compound	symmetry	system	experiment	method	remark	result
Sc2NiGa	P4/mmm	-	-	GGA-PBEsol	-	V/N 16.7 A^3/atom
A15 Mo3Si	-	keeping the Mo3Al lattice	-	DFT-LDA	doubtful	density of states N(E) averaged over approximately EF ± 0.2 eV 0.423 states/eV per atom
ZnSi	R-3m	-	-	GGA-PBEsol	-	density of states N(E) averaged over approximately EF ± 0.2 eV 0.360 states/eV per atom; isotropically averaged Drude plasma energy 11.95 eV; Drude ħω_p (ab-plane component) 12.15 eV; ωp ∥ c 11.54 eV; (ρλ)_avg over directions 5.251 10⁻¹⁶ Ω m²; basal-plane resistivity scaling figure of merit (ρ0λ) 5.059 10⁻¹⁶ Ω m²
HfZrTiS6	Cm	-	-	HSE06+D3(BJ)	doubtful: the cell and its end members may not have kept one structure	mixing energy relative to HfZr2S6 and HfTi2S6 in the C2/m structure 9.935 meV atom⁻¹
LaMnSi	P4/nmm	-	a = 4.181 Å	GGA-PBEsol	-	ρ_calc 6.223 g/cm³; average nearest-neighbor distance ⟨dNN⟩ 2.598 Å; unit-cell parameter a 3.980 Å; lattice constant c 7.476 Å; mean distance between the silicon site and the 4 closest atoms 2.383 Å
double perovskite CaHe2ZrF6	-	-	-	PET-MAD-S 1.6 (machine-learned potential)	-	heat of formation -3.24 eV per atom
NiCu3	P4/mmm	-	-	AM05	-	heat of formation 0.02 eV per atom
halite (NaCl)	-	(110) in-plane biaxial strain of +0.8%	unstrained NaCl (face-centred cubic, Fm-3m): density 2.16 g/cm³	r²SCAN	-	ρ_calc 2.203 g/cm³; average nearest-neighbor distance ⟨dNN⟩ 2.797 Å; shortest Cl–neighbor distance in the first coordination shell 2.797 Å; maximum first-shell Cl–neighbour separation r_max 2.815 Å; strain along the (110) plane normal -0.517 %